Simulation summary

At the r2SCAN level, InAlGa2N3P in Pm (-2% biaxial strain in the (001) plane) shows a lattice constant a of 5.515 Å, a lattice constant b of 3.361 Å, a lattice constant c of 5.979 Å, a density of 5.309 g/cm³, a mean distance to the nearest neighbour of 2.000 Å and a shortest distance from In to its first shell of neighbours of 2.104 Å. According to PBE, GeSi3C3Sn in P3m1 has a volume of 14.3 Å³ per atom. At the PBEsol level, Nb2WCN2 in P3m1 shows a formation energy of -0.92 eV per atom. At the rev-vdW-DF2 level, Pt2S2SeTe in C2/m shows a formation energy of -0.38 eV per atom. At the PBEsol level, Y2Sc3BN6 in P3m1 shows a formation energy of -1.34 eV per atom. According to r2SCAN, ordered Ge0.3125Si0.6875 in Pm (+2% biaxial strain in the (010) plane, other dimensions held) has an energy relative to the unstrained cell of 11.37 meV/atom and a mean in-plane stress, positive in tension of 4.246 GPa. According to PBE, paraelectric LiNbO3 in R-3c has a hole mass (harmonic mean over directions) of 1.883 m_e. At the vdW-DF-cx level, ordered Hg0.5Zn0.5Te in R-3m shows a formation energy of -0.14 eV per atom. According to PET-OMAD-S (machine-learned potential), AlIn2P2As in I-4m2 has a lowest optical phonon at the zone centre (negative if imaginary) of 53.27 cm⁻¹. At the r2SCAN level, full-Heusler TaFe2Al shows a lowest optical phonon at the zone centre (negative if imaginary) of 222.8 cm⁻¹. According to PBEsol, Pd2IrPtGe4 in Pm has a formation energy of -0.49 eV per atom. At the PBEsol level, Ru2CoNi in P3m1 shows a density of states within about 0.2 eV of the Fermi level of 1.227 states/eV per atom, a spin polarisation near the Fermi level of -22.07 % and a largest spin moment on one atom of 1.556 μB. At the LDA level, cubic sodium selenoantimonate shows a formation energy of -0.74 eV per atom. According to LDA, VSnSe4 in P2/m has a density of states within about 0.2 eV of the Fermi level of 0.575 states/eV per atom, a spin polarisation near the Fermi level of 17.68 % and a largest spin moment on one atom of 0.522 μB. At the rev-vdW-DF2 level, TiSn in P6_3/mmc shows a lowest optical phonon at the zone centre (negative if imaginary) of 47.22 cm⁻¹. At the PBE level, BaSnZrNbO6 in F-43m (remark: doubtful: it includes the strain energy of another functional's geometry) shows a formation energy of -2.55 eV per atom. According to PBE, rock-salt AgCl in Fm-3m (-3% biaxial strain in the (111) plane, other dimensions held) (remark: without LO-TO splitting) has a highest zone-center phonon of 126 cm⁻¹. As measured, unstrained AgCl (Fm-3m) has a highest zone-centre phonon of 105 cm⁻¹ (290 K, far-infrared reflection). According to PBE, a nanosheet of ordered Sn0.5Ge0.5Se (remark: doubtful: the k-points may have missed a band edge, or a crossing of bands) has a calculated band gap of 1.06 eV. According to PBEsol, Ca2MgPbGe2 in P-4m2 (P-4m2 order with 100% unlike pairs) has a density of states within about 0.4 eV of the Fermi level of 0.407 states/eV per atom. According to PBE, Ni in Fm-3m has a magnetic moment of 0.68 μB per atom. As measured, it has a saturation moment per atom of 0.616 μB (near 0 K). According to r2SCAN, SrReSbBi in I4/mmm has a density of states within about 0.2 eV of the Fermi level of 0.584 states/eV per atom. At the PBE level, ZrGeSi2O8 in C2 shows an electron effective mass of 0.67 electron masses. At the r2SCAN level, MgZn in R-3m (remark: doubtful: it includes the strain energy of another functional's geometry) shows an energy relative to the P63/mmc structure of 115.4 meV/atom. At the r2SCAN level, ordered Ta0.5Nb0.5N in Pmma (-1% uniaxial strain along [010]) shows a density of states within about 0.2 eV of the Fermi level of 0.158 states/eV per atom, an energy relative to the unstrained cell of 1.672 meV/atom and a uniaxial stress, positive in tension of -5.354 GPa.